First-principles data

At the DFT-PBE level, thallium lead iodide (TlPbI3) [Pm-3m, #221] shows an atomic volume of 51 Å^3/atom. As measured, TlPbI3 (Cmcm) has a volume of 40.81 Å³/atom (diffraction).
According to rSCAN, rock-salt NaBr [Fm-3m] has an atomic volume of 26 Å^3/atom. As measured, NaBr (Fm-3m) has a volume of 26.64 Å³/atom (diffraction).
At the DFT (LDA) level, W2MoS6 [P3m1, #156] shows an atomic volume of 17 Å^3/atom.
According to MACE-MPA-0 (machine-learned potential), indium monoselenide (InSe) [I4/mcm, #140] has an atomic volume of 29 Å^3/atom.
At the DFT-PBEsol level, InGaSb2 [P3m1, #156] (-2% axial strain in the [11-20] direction) shows an atomic volume of 31 Å^3/atom.
At the rev-vdW-DF2 level, WMoSTe3 [P3m1] (+1% biaxial strain in the (0001) plane) shows an atomic volume of 24 Å^3/atom.
At the DFT-PBE level, Ru2NiSi6 [P-3m1, #164] shows an atomic volume of 15 Å^3/atom.
According to DFT-PBE, α-nickel monosulfide has an atomic volume of 13 Å^3/atom. Experiment gives it a volume of 13.60 Å³/atom (diffraction).